Simulation summary

With r²SCAN+rVV10, we obtain for Ti5WCo4 (space group P4/mmm) a density of states within about 0.2 eV of the Fermi energy of 0.964 states/eV per atom.
With PBEsol, we obtain for hexagonal YAgO2 (space group P63/mmc) a m_e* of 0.60 m0.
With r²SCAN, we obtain for Cd3Mg3S2Se4 (space group P3m1) (-2% uniaxial strain along [11-20]) a m_h* (harmonic average over directions) of 0.520 m0, an E_strain of 1.697 meV per atom and a uniaxial normal stress (compression negative) of -0.983 GPa.
In experiments on unstrained HoGa2 (P6/mmm), the ordered moment is 9.5 μB (for Ho, 4.2 K). With PBEsol, we obtain for HoGa2 (space group Fd-3m) (on the lattice of HoAl2) a density of states within about 0.2 eV of the Fermi energy of 5.482 states/eV per atom, a spin polarisation near the Fermi level of -90.11 % and a maximum site-projected spin moment of 3.495 Bohr magnetons.
With rev-vdW-DF2, we obtain for Bi2Sb4SeTe8 (space group Cm) (+1.2% biaxial strain in the (001) plane) a cell volume per atom of 33.2 Å³/atom.
With LDA, we obtain for NiAs-type beryllium selenide (under 6 GPa) a m_h* (harmonic average over directions) of 0.398 m0.
Calculations on trigonal TiTaNb (space group P3m1) with r²SCAN yield a density of states within about 0.2 eV of the Fermi energy of 1.390 states/eV per atom, an average band velocity magnitude at E_F of 3.049 10⁵ m/s, a G_H of 49.42 GPa, an aggregate Young's modulus Y (VRH) of 134.6 GPa, a stiffness matrix element C11 of 225.7 GPa and a stiffness matrix element C12 of 140.2 GPa.
With PET-MAD-S 1.6 (machine-learned potential), we obtain for anti-Ruddlesden–Popper Ca4As2O ((100)-plane biaxial strain: +0.75%) an E_strain of 1.151 meV per atom and a mean in-plane normal stress in the tension-positive convention of 1.066 GPa.
As measured, unstrained VB (Cmcm) has a band gap of 0 eV (metallic, no gap). With PBEsol+DMFT, we obtain for CrB-type vanadium monoboride (space group Cmcm) (-1.5% uniaxial strain parallel to [100]) a calculated band-gap energy of 0.00 eV.
Calculations on cubic KBa2O6I (space group Fm-3m) with BEEF-vdW (remark: doubtful) yield a m_h* (harmonic average over directions) of 2.534 m0.
With GW (G0W0@r²SCAN), we obtain for orthorhombic Cd2Pb3S3Se2 (space group Imm2) a calculated E_g^dir of 1.493 eV.
Calculations on rhombohedral CaIn2GeO6 (space group R3) (R3 ordered phase, 80% dissimilar pairs) with r²SCAN yield an energy difference ΔE with respect to the R-3 arrangement having 40% dissimilar-atom pairs of -31.34 meV per atom.
In the lab, C10H4Br4N2 (Cc) at ambient pressure shows a volume of 15.21 Å³/atom (110 K, diffraction). With HSE06+D3(BJ), we obtain for monoclinic C10H4Br4N2 (space group Cc) (under 6 GPa) a cell volume per atom of 11.9 Å³/atom.
Experimentally, Pu (P21/m) has a volume of 20.04 Å³/atom (diffraction). Calculations on orthorhombic plutonium (space group Fddd) with HSE06 yield a cell volume per atom of 16.9 Å³/atom.
Calculations on rhombohedral Hf5Sc2N3 (space group R-3m) (using the Hf5Tl2N3 cell parameters) with r²SCAN yield an avg. NN distance r_NN of 2.409 angstrom and a ⟨d⟩ from the Sc site to its 12 NNs of 3.162 angstrom.
With LDA+SOC, we obtain for tetragonal MnFe2MgN (space group P4/mmm) (+2% biaxial strain in (001), no Poisson relaxation) a net magnetization of 0.78 μB/atom.
With LDA, we obtain for Bi3S4 (space group R-3m) a density of states within about 0.2 eV of the Fermi energy of 0.361 states/eV per atom, a stiffness matrix element C11 of 73.13 GPa, a stiffness matrix element C12 of 71.01 GPa, a stiffness matrix element C13 of 37.07 GPa, a stiffness matrix element C33 of 47.69 GPa and a stiffness matrix element C44 of 28.09 GPa.
Calculations on monoclinic Mg2Ge2P3As (space group Pm) with SevenNet-0 (machine-learned potential) yield a cell volume per atom of 23.6 Å³/atom.
Calculations on tetragonal MgHfYAg (space group P4mm) with PET-MAD-S 1.6 (machine-learned potential) yield a G_H of 30.06 GPa, an aggregate Young's modulus Y (VRH) of 76.51 GPa, a stiffness matrix element C11 of 88.67 GPa, a stiffness matrix element C12 of 29.53 GPa, a stiffness matrix element C13 of 48.17 GPa and a stiffness matrix element C33 of 75.76 GPa.
Calculations on rhombohedral InGeTe3 (space group R-3) with r²SCAN (remark: doubtful: it includes the strain energy of another functional's geometry) yield a formation energy of -0.27 eV atom⁻¹.
When unstrained LiO (P63/mmc) is measured, the optical gap is 3.0 eV (powder, 295 K, UV/Vis diffuse reflectance). With QSGW, we obtain for hexagonal LiO (space group P63/mmc) (-4.5% biaxial strain in the (10-10) plane) a calculated E_g^dir of 7.786 eV.
With PET-OMAD-S (machine-learned potential), we obtain for rhombohedral Cd3HgSe4 (space group R3m) a cell volume per atom of 28.3 Å³/atom.
Calculations on orthorhombic V2Ni5Pd5 (space group Pmmm) (using the Nb2Ni5Pd5 cell parameters) with LDA yield a net magnetization of 0.02 μB/atom.
With r²SCAN+D3(BJ), we obtain for rhombohedral MgBi2Te4 (space group R-3m) a stiffness matrix element C13 of 19.80 GPa, a stiffness matrix element C33 of 39.22 GPa, a stiffness matrix element C44 of 19.32 GPa and a Poisson's ratio (Hill) of 0.252.